DFT results

| crystal | space group | system | theory | remark | result | experimental value |
|---|---|---|---|---|---|---|
| spinel hafnium(IV) nitride | - | - | r2SCANh | - | calculated minimum direct band gap 2.08 eV; calculated E_g^SOC 1.93 eV; mass density 10.65 g cm⁻³; energy relative to the most stable decomposition products 17 meV atom⁻¹ | Hf3N4 (I-43d): band gap 2.05 eV (soft X-ray absorption and emission spectroscopy); Hf3N4 (cubic (c-Hf3N4), I-43d): density 13.06 g/cm³; Hf3N4 (cubic Th3P4 type, I-43d): band gap 1.8 eV (nearly direct; spectroscopy combined with theory, soft X-ray spectroscopy) |
| GdAg9Au17 | #8 | - | r2SCAN | - | V/N 18 Å³ per atom | - |
| Nb4WSb4O19 | #9 | (0 1 5) face | r2SCAN | - | surface formation energy 0.8 J m-2 | - |
| Hf5In2B8 | #187 | - | PBEsol | - | V/N 12 Å³ per atom | - |
| Nb2C | Pnnm | - | r2SCAN | - | V/N 14 Å³ per atom | - |
| Ac2Sn2O7 | #227 | - | HSE06 | - | total magnetic moment per atom 0.0 μ_B/atom | - |
| B3C17 | #148 | - | r2SCAN | - | mass density 3.13 g cm⁻³; energy relative to the most stable decomposition products 300 meV atom⁻¹; cohesive energy 7.12 eV/atom | - |
| Nb8SnC6As4 | P2/m | - | r2SCAN | - | total magnetic moment per atom 0.0 μ_B/atom | - |
| Ag6Ge2SiS9 | #9 | - | r2SCAN+rVV10 | - | total magnetic moment per atom 0.0 μ_B/atom | - |
| Na4RuP4H2 | P4/mnc | - | r2SCAN | the magnetic order is undecided | total magnetic moment per atom 0.1 μ_B/atom | - |
| Na3Al14Ge2 | I4/mmm | - | r2SCAN+rVV10 | - | calculated energy band gap 0.0 eV | - |
| PbPd7BrF15 | #146 | - | r2SCAN0 | - | E_form -1.7 eV/atom | - |